HSE06 predicts that RbMo3O8 [P-3m1] has a calculated VBM–CBM gap of 1.84 eV.
PBEsol gives F3 Rb1 Sn1 [P31c, no. 159] a mean atomic volume of 24.6 Å3/atom. Experiment gives F3 Rb1 Sn1 (P21/c) a volume of 20.64 Å³/atom (296 K, diffraction).
r²SCAN gives ScNbS2 [P21/m] a formation energy per atom of -1.55 eV atom⁻¹.
r2SCAN+U gives Cr1 F6 K1 Ni1 [F$\bar{4}$3m, no. 216] a D$_{calc}$ of 3.63 g/cc and a decomposition energy (negative if stable) of 18 meV/atom.
PBE predicts that Hf7O8N4 [P-1] has a mean atomic volume of 12.3 Å3/atom.
r2SCAN+rVV10 predicts that Ag1 As1 Ba1 [P6$_{3}$/mmc, no. 194] has a D$_{calc}$ of 6.49 g/cc, a decomposition energy (negative if stable) of -79 meV/atom and an E$_{coh}$ per atom of 3.77 eV atom⁻¹.
r2SCAN+rVV10 gives ordered Ga$_{0.5}$Al$_{0.5}$Cl$_{2}$ [Pnna, no. 52] a D$_{calc}$ of 2.52 g/cc, a decomposition energy (negative if stable) of 30 meV/atom and an E$_{coh}$ per atom of 3.53 eV atom⁻¹.
HSE06 gives H4 K1 Mg1 Na1 [I4mm, no. 107] a formation energy per atom of -0.24 eV atom⁻¹.
PBE predicts that Ga1 I1 Te1 [Pnnm, no. 58] has a magnetic moment of 0.00 μ_B/atom.
r2SCAN+rVV10 gives Cl1 F6 O2 Ru1 [P2/c, no. 13] a D$_{calc}$ of 3.45 g/cc, a decomposition energy (negative if stable) of -36 meV/atom and an E$_{coh}$ per atom of 3.24 eV atom⁻¹.
r2SCAN+rVV10 gives CH5PO [C2/m] a magnetic moment of 0.00 μ_B/atom.
r2SCAN+rVV10 predicts that Zr2IBr3 [Pm] has a D$_{calc}$ of 5.67 g/cc, a decomposition energy (negative if stable) of 35 meV/atom and an E$_{coh}$ per atom of 4.34 eV atom⁻¹.